| Formula | Symmetry | Case | Functional | Remark | Volume [Å³ per atom] | experimental value |
|---|---|---|---|---|---|---|
| tetragonal Sn8GePb7 | P-4 | - | GGA-PBEsol | - | 36.8 | - |
| monoclinic ScTi5N6 | C2/m | at 2 GPa | GGA-PBEsol | - | 9.5 | - |
| tetragonal Nb5Au3 | P4/mmm | - | r²SCAN | - | 17.6 | - |
| tetragonal Mg2CuAlSe4 | I-4 | at 6 GPa | GGA-PBEsol | - | 21.7 | - |
| monoclinic AuOF | C2/m | - | r²SCAN | - | 15.3 | - |
| WGa2OF5 | I4mm | - | GGA-PBEsol | - | 16.5 | - |
| monoclinic WOCl2 (tungsten(IV) oxydichloride) | C2/m | - | r²SCAN+rVV10 | - | 18.9 | - |
| orthorhombic Hf3TiTa4Si4 | Amm2 | -1% uniaxial strain along [010] | BEEF-vdW | - | 17.5 | - |
| orthorhombic TaTiIr10 | Pmmm | +2% biaxial strain in the (001) plane | GGA-PBEsol | - | 14.6 | - |
| FePd3Pt5 | Imm2 | no spin | HSE | - | 14.7 | - |
| Ni6CoSi7 | P4/mmm | -0.5% biaxial strain in the (100) plane | HSE | - | 10.8 | - |
| Ti3InN | Pm-3m | -2.4% uniaxial strain along [001] | HSE | - | 14.5 | - |
| tetragonal NaCaIrH6 | P4/nmm | - | HSE | - | 10.6 | - |
| monoclinic CH7N3O3 | P21/c | - | rVV10 | - | 8.3 | - |
| tetragonal NbPt2Al3 | P4/mmm | - | PET-OMat-S (machine-learned potential) | - | 15.4 | - |
| orthorhombic HfNb3Pt8 | Immm | - | SevenNet-l3i5 (machine-learned potential) | - | 16.8 | - |
| BiSb3S3 | R-3m | -1% biaxial strain in the (0001) plane | r²SCAN+D3(BJ) | - | 26.9 | - |
| monoclinic Ag2In2STe3 | C2 | at 6 GPa | MACE-MPA-0 (machine-learned potential) | - | 28.0 | - |
| MnFeAl | I4mm | - | GGA-PBEsol | - | 11.1 | - |
| trigonal Sn3Zr2SSe9 | P3m1 | +3% uniaxial strain along [11-20] | HSE06+D3 | - | 26.4 | - |
| monoclinic Cu2In2S3Te | C2 | at 2 GPa | HSE | - | 22.9 | - |
| Sc2GaAl2N5 | I-4m2 | - | GGA-PBEsol | - | 12.1 | - |
| rhombohedral CdP2 (cadmium diphosphide) | R3m | - | LDA | - | 20.0 | CdP2 (Pna21): volume = 23.07 Å³/atom (diffraction) |
| monoclinic Si (elemental silicon) | C2/m | - | PET-MAD-S 1.6 (machine-learned potential) | - | 21.0 | Si (Fd-3m): volume = 20.02 Å³/atom (298 K, diffraction) |
| orthorhombic IrCo3Ni | Imm2 | -1% biaxial strain in the (010) plane | r²SCAN | - | 11.5 | - |
| BeP2 | P21/c | - | GGA-PBEsol | - | 16.1 | - |
| MgCu2GeTe4 | Amm2 | - | r²SCAN | - | 28.7 | - |
| Pb4MgSeTe4 | I4/mmm | - | r²SCAN | - | 32.8 | - |
| DyAuPd4 | F-43m | - | PET-OMat-S (machine-learned potential) | - | 17.7 | - |
| Ca2Sn4Se3S3 | P2/m | - | HSE | - | 25.9 | - |
| tetragonal ZrPt2Ni | I4/mmm | - | PET-OMat-S (machine-learned potential) | - | 15.6 | - |
| NpIr2Si2 | P4/nmm | - | PET-OMat-S (machine-learned potential) | not the ground state | 16.8 | - |